Calculated properties

Ba$_2$CdF$_6$ (barium cadmium fluoride) (#164); r²SCAN+D4; lowest ω$_{opt}$(Γ) (< 0 if imaginary) -121.1 cm^-1; one-third of the trace of the high-frequency dielectric tensor 2.558; long-wavelength index of refraction (isotropic average) 1.599; birefringence Δn (n$_e$ − n$_o$) 0.009
intermetallic Mg$_2$CoZn$_2$Cu (#12); DFT (PBEsol); electronic density of states near the Fermi level (within about 0.2 eV) 0.439 states/eV per atom
La4PdPtSi6 (C2); SCAN (remark: doubtful: it includes the strain energy of another functional's geometry); formation energy referenced to the Imm2 phases of La$_2$PdSi$_3$ and La$_2$PtSi$_3$ -1.020 meV/atom
SrMg$_2$F$_6$ (strontium magnesium fluoride) (#162); vdW-DF-cx (remark: doubtful); reciprocal of the direction-averaged inverse hole effective mass 5.629 mₑ
YPt2Ag (I4/mmm); r²SCAN+SOC; electronic density of states near the Fermi level (within about 0.2 eV) 0.298 states/eV per atom; Fermi-surface average of v$_F$ 6.655 10⁵ m/s
carbon (#227), -2.4% [111] uniaxial strain; SCC-DFTB (tight binding); energy relative to the unstrained structure 14.72 meV/atom; σ (uniaxial, tension positive) -35.76 GPa
Zn$_5$S$_2$SeTe$_2$ (#8), ε$_{biax}$ = +2% in the (001) plane; SevenNet-0 (machine-learned potential); lowest ω$_{opt}$(Γ) (< 0 if imaginary) 42.79 cm^-1
lithium platinate (#12); HSE06 hybrid DFT; calculated band gap 3.77 eV [expt.: band gap = 2.3 eV (UV-visible reflectance)]
SrAl2S4 (I422); r²SCAN+D3(BJ)-ATM; effective mass of electrons 0.57 mₑ
MgGe2S2Se (I4/mmm); WC; calculated band gap 0.52 eV
hexagonal chromium disilicide; DFT (PBEsol); lowest ω$_{opt}$(Γ) (< 0 if imaginary) 205.3 cm^-1; directionally averaged lattice thermal conductivity κ$_L$ at 300 K 25.26 W/(m·K); 300 K lattice thermal conductivity (LTC) transverse to the c axis 22.58 W/(m·K); c-axis κ$_{lat}$ at 300 K 30.63 W/(m·K); orientation-averaged phonon thermal conductivity at 300 K for isotopically pure material 26.71 W/(m·K) [expt.: thermal conductivity = 6.28 W/(m K), thermal conductivity = 10.5 W/(m K) (single crystal, in the basal plane, 300 K, less the electrons' part), thermal conductivity = 14.5 W/(m K) (single crystal, along c, 300 K, less the electrons' part)]
Cd4ZnTe5 (R3m); LAK; calculated band gap 1.32 eV [expt.: Cd0.8Zn0.2Te (alloy, F-43m): optical gap = 1.57 eV (300 K, transmission cut-on energy, optical transmission)]
intermetallic FeCo$_2$Rh (#119), at 4 gigapascals; r²SCAN+rVV10; volume 11.8 Å³ per atom
intermetallic NbZn$_2$Ga (#123), -0.75% [100] uniaxial strain; PET-OMat-S (machine-learned potential); volume 15.4 Å³ per atom
Zr$_3$Pt$_4$Sb$_4$ (zirconium platinum antimonide) (#121); PET-OMAD-S (machine-learned potential); lowest ω$_{opt}$(Γ) (< 0 if imaginary) 75.65 cm^-1; directionally averaged lattice thermal conductivity κ$_L$ at 300 K 6.437 W/(m·K); 300 K lattice thermal conductivity (LTC) transverse to the c axis 6.678 W/(m·K); c-axis κ$_{lat}$ at 300 K 5.956 W/(m·K); orientation-averaged phonon thermal conductivity at 300 K for isotopically pure material 6.492 W/(m·K)
rock-salt niobium monocarbide (#225), +0.75% [111] uniaxial strain; DFT-LDA; volume 11.1 Å³ per atom [expt.: unstrained NbC (Fm-3m): volume = 11.16 Å³/atom (diffraction)]
molybdenum dinitride (#194), -1.2% [11$\bar{2}$0] uniaxial strain; r2SCAN meta-GGA; energy relative to the unstrained structure 2.115 meV/atom; σ (uniaxial, tension positive) -5.718 GPa
SrBi$_2$O$_6$ (strontium bismuth oxide) (#162), at 3 gigapascals; MACE-MPA-0 (machine-learned potential); volume 16.1 Å³ per atom [expt.: SrBi2O6 (P-31m) at ambient pressure: volume = 15.77 Å³/atom (diffraction)]
SrB$_2$PtO$_6$ (#148), ε$_{biax}$ = +3% in the (11$\bar{2}$0) plane; DFT (PBEsol) (remark: without LO-TO splitting); highest optical phonon frequency at Γ 1253 cm^-1
Al4NP3 (R3m); DFT (PBEsol); effective mass of electrons 0.18 mₑ
Ti$_2$ZnN (titanium zinc nitride) (#63); OFR2; electronic density of states near the Fermi level (within about 0.4 eV) 0.536 states/eV per atom
TaNb$_3$C$_4$ (tantalum niobium carbide) (#221); HSE06 hybrid DFT; volume 11.0 Å³ per atom
SnGe$_4$Se$_6$ (#12); MACE-MPA-0 (machine-learned potential); maximum zone-centre phonon frequency ω$_{max}$ of the modelled cell 191.8 cm^-1; formation energy referenced to the C2/m phases of Sn$_5$Se$_6$ and Ge$_5$Se$_6$ -3.657 meV/atom
Be$_2$Sn$_2$BiSb$_3$ (beryllium tin bismuth antimonide) (#5); MACE-MPA-0 (machine-learned potential); volume 29.0 Å³ per atom